Simulation summary

We ran r²SCAN on a (010) film of HCdOF (about 11 Å thick (on the ordered crystal's own axes), with Br for the outermost F) and found that its ionisation energy is 6.74 eV.

When Co6Ir5NiW4 (Pmm2) (middle pair) is calculated with MACE-MPA-0 (machine-learned potential), the pair binding energy (negative = bound) is -0.009 eV.

We ran r2SCAN+rVV10 on In substituting for Al in chalcopyrite AgAlSe2 (I-42d) (1 in 10) and found that its computed largest spacing between adjacent energy levels near the Fermi level is 1.584 eV and its computed E_gap (HOMO-LUMO) is 1.584 eV. Experiment gives undoped AgAlSe2 (I-42d) a band gap of 2.55 eV.

We ran GGA-PBEsol on BaSrLaO3 (C2/c) and found that its E_f is -2.80 eV/atom.